r2SCAN meta-GGA run on ZnIn2SnO6 (R3), +2.4% uniaxial strain parallel to [0001] finished: volume = 12.2 A^3/atom
MACE-MPA-0 (machine-learned potential) run on Pt2Si (Fm-3m) finished: volume = 15.6 A^3/atom [experiment: Pt2Si (I4/mmm): volume = 15.49 Å³/atom (diffraction)]
r2SCAN meta-GGA run on Ru2RhPt (P2/m) finished: volume = 14.0 A^3/atom
r2SCAN+SOC run on Ga3AlAsSb3 (P3m1), -3% uniaxial strain parallel to [11-20] finished: volume = 27.0 A^3/atom
r2SCAN meta-GGA run on AuIn2 (P4/nmm) finished: volume = 23.1 A^3/atom [experiment: AuIn2 (Fm-3m): volume = 22.91 Å³/atom (diffraction)]
DFT (PBEsol) run on LaPt2Si2 (I4/mmm) finished: volume = 17.9 A^3/atom
DFT-LDA run on MnHgSe2 (R-3m) finished: volume = 20.7 A^3/atom
DFT-LDA run on CdMg3S3Se (R3m) finished: volume = 23.2 A^3/atom
rVV10 run on ZrSnPtSe6 (Cm) finished: volume = 25.0 A^3/atom
PET-OMAD-S (machine-learned potential) run on BaLa2Hg3 (P4/mmm) finished: volume = 30.1 A^3/atom
SevenNet-0 (machine-learned potential) run on TaW3CN3 (P3m1) finished: volume = 12.5 A^3/atom
r2SCAN meta-GGA run on Pt5NiSi3 (Amm2) finished: volume = 14.0 A^3/atom
rVV10 run on NbMoN (P4/nmm) finished: volume = 13.0 A^3/atom
DFT (PBEsol) run on MgCd3Se4 (P3m1) finished: volume = 27.6 A^3/atom
DFT (PBEsol) run on Pb2CdSnTe4 (R3m) finished: volume = 31.2 A^3/atom
SevenNet-0 (machine-learned potential) run on Nb3Ru4Al (Cmmm) (remark: doubtful: it relaxed to a cell whose proportions differ from the given one's by over 8%) finished: volume = 15.4 A^3/atom
MACE-MPA-0 (machine-learned potential) run on Pt4Ag6LiAu (I4/mmm) finished: volume = 16.7 A^3/atom
HSE06 hybrid DFT run on delta-AuSn (P63/mmc) finished: volume = 23.0 A^3/atom [experiment: volume = 22.35 Å³/atom (diffraction)]
SCAN+rVV10 run on RhClIBr (C2) finished: volume = 27.4 A^3/atom
PET-OMat-S (machine-learned potential) run on Zn4InGaO7 (P63/mmc) finished: volume = 12.3 A^3/atom
HSE06 hybrid DFT run on CaAgMgSi2 (I-4m2) finished: volume = 20.0 A^3/atom
r2SCAN meta-GGA run on L12 NbRh3 finished: volume = 14.4 A^3/atom [experiment: volume = 14.43 Å³/atom (diffraction)]
HSE06 hybrid DFT run on MgAg4Sn (F-43m) finished: volume = 19.9 A^3/atom
DFT (PBEsol) run on TaPt (P4/nmm) finished: volume = 16.4 A^3/atom